NiCu₅ (C2/m), (1 0 0) face, 7.5 Å thick film | PBEsol | E_vac − E_F: 4.51 eV
wolframite-type InVO4 (P2/c), Zr substituting for In, 1 in 4 | HSE06 (remark: doubtful: it includes the strain energy of another functional's geometry) | energy of substitution: -5.97 eV
Ti₂MoCo (Fm3̄m), substitutional vanadium on the Ti site, 1-in-16 replacement | PET-OMat-S (machine-learned potential) | energy of substitution: 0.18 eV
Mg5Rh4Ga2 (P-1), neutral Ga vacancy, 33-atom cell, from the pure elements | PBEsol | defect formation enthalpy ΔH_f: 2.90 eV
TiCrN₂ (P3̄m1), substitutional In on the Cr site (In_{Cr}) (site 2 of 2), 1-in-12 replacement | OFR2 (remark: not the ground state; doubtful: it includes the strain energy of another functional's geometry) | energy of substitution: 2.13 eV
Mg₃LaY₂Ir₃ (Amm2), (0 1 0) face, 12.5 Å thick film | mBEEF | E_vac − E_F: 3.09 eV
Ru2Co3Al5 (P4/mmm) | HSE06 | calculated band-gap energy: 0.00 eV
Co3Ni2Ag3 (Cmmm) | PET-OMat-S (machine-learned potential) | shear modulus (VRH average): 50.38 GPa | VRH-averaged elastic modulus E: 135.0 GPa | Γ-point frequency of the computational cell's topmost phonon branch: 242.0 cm-1 | isotropic Poisson ratio (VRH): 0.339 | v_L (polycrystal): 4.661 km/s | aggregate shear-wave velocity V_S: 2.299 km/s
Nb (columbium) (Fd3̄m) | HSE06 | mean atomic volume: 18.5 Å³ per atom [observed: Nb (Im-3m): volume 17.98 Å³/atom (diffraction)]
La4Ti2Zn2Bi3AsO4 (Fmm2) | r2SCAN+D3(BJ) | density of states within about 0.4 eV of the Fermi energy: 0.532 states/eV per atom
ScNi (Pm3̄m) | r2SCAN | calculated band-gap energy: 0.00 eV
GaAl₄P₄As (Imm2) | SevenNet-0 (machine-learned potential) | Debye characteristic temperature from elastic data: 404.5 K
WFe₂Ni (P4/mmm) | r2SCAN | unit-cell edge length a: 3.600 Å | c lattice constant: 3.660 Å
L21 ZrCo₂Al | PBEsol | density of states within about 0.4 eV of the Fermi energy: 0.602 states/eV per atom | spin polarization near the Fermi level: 31.36 % | maximum site-projected spin moment: 0.559 μ_B
SrCaHf₂O₆ (Imm2), substitutional Nb on the Hf site (Nb_{Hf}), 1-in-6 replacement | r2SCAN+rVV10 | net μ_spin per cell: 1 μ_B | maximum site-projected spin moment: 0.509 μ_B
ScRhPtIn (I4̄m2), (1 0 0) face, 12.8 Å thick film | mBEEF | density of states within about 0.2 eV of the Fermi energy: 0.424 states/eV per atom
CaMg4Au2 (P42/mnm), neutral Mg-on-Au antisite, 28-atom cell | HSE06 | density of states within about 0.4 eV of the Fermi energy: 0.353 states/eV per atom
MgCd3Se2Te2 (P3m1), As substituting for Se (site 1 of 4), 1 in 12 | r2SCAN | unit-cell edge length a: 4.450 Å | c lattice constant: 29.31 Å | average bond length at the dopant site (4 nearest neighbors): 2.595 Å | ΔV_atom/V_atom: -0.277 %
ZrCoSi (Pnma), Al substituting for Si, 1 in 8 | HSE06 | density of states within about 0.4 eV of the Fermi energy: 0.448 states/eV per atom
MgCuP (P6₃mc), (101̄0) face, 13.7 Å thick film | LDA (remark: doubtful: it includes the strain energy of another functional's geometry) | γ_surf: 1.46 J/m²
Sb₃Se₄, neutral Sb vacancy (V_{Sb}) (site 1 of 2) in a sheet, calculated in a cell of 28 atoms | r2SCAN (remark: doubtful) | E_vac − E_F: 5.27 eV
orthorhombic barium vanadium trisulfide, (0 1 0) face, 22.8 Å thick film | PBEsol | net spin moment: 0.09 μ_B/atom
Sr₂SnO₄ (distrontium stannate) (P4₂/ncm), substitutional As on the Sn site (As_{Sn}), 1-in-4 replacement | HSE06 | calculated maximum bandgap in the neighbourhood of the Fermi energy: 2.588 eV | calculated energy gap between occupied and unoccupied states: 0.000 eV [observed: undoped Sr2SnO4 (Cmce): optical gap 4.6 eV (roughly, at an unstated temperature, by optical absorption)]
TaO (Pm-3m), (110) surface, 9.9 Å film | HISS | density of states within about 0.2 eV of the Fermi energy: 0.232 states/eV per atom